Calculated properties

formula	symmetry	case	theory	theoretical bandgap energy [eV]	measured
Nb$_3$TaVN$_5$	Cm, No. 8	-	rSCAN	0.00	-
B20 PdGa	-	(001) facet, 9.8 Å slab	N12	0.00	-
PdAu$_3$Cu$_4$Sn$_4$	I4mm, No. 107	-	PBEsol+DMFT	0.00	-
Mg$_2$Cd$_3$S$_5$	Imm2, No. 44	(100) facet, 8.1 Å slab	HSE06	3.28	-
BaPd$_2$GeAs	I4/mmm, No. 139	-	r2SCAN+rVV10	0.00	-
CuAsO4	I41md	(110) surface, 9.0 Å film	r2SCAN	0.19	-
Ru2NiCu5	P3m1	(11-20) surface, 6.4 Å film	HSE06	0.00	-
MgPdGa	I4mm	(100) surface, 8.1 Å film	rev-vdW-DF2	0.00	-
W2IrRh5	Amm2	-	HSE06	0.00	-
SrSnS2	P21/m	(010) surface, 4.1 Å film	HSE06	2.60	-
Ba$_2$SrIrO$_6$	C2/m, No. 12	-	revTPSS	0.00	-
BaMn2Ge2	I4/mmm	(101) surface, 11.5 Å film	HISS	0.00	-
ScPtGa	Pnma, No. 62	(010) facet, 4.3 Å slab	HISS+SOC	0.00	-
Te	Pm$\bar{3}$m, No. 221	(001) facet, 9.5 Å slab	MS2	0.00	bulk Te (P3121): band gap = 0.33 eV
Y$_2$ScIn$_2$	P4/mbm, No. 127	(100) facet, 7.8 Å slab	r2SCAN	0.00	-
LaAlWO$_6$	P312, No. 149	(11$\bar{2}$0) facet, 7.6 Å slab	HSE06	4.34	-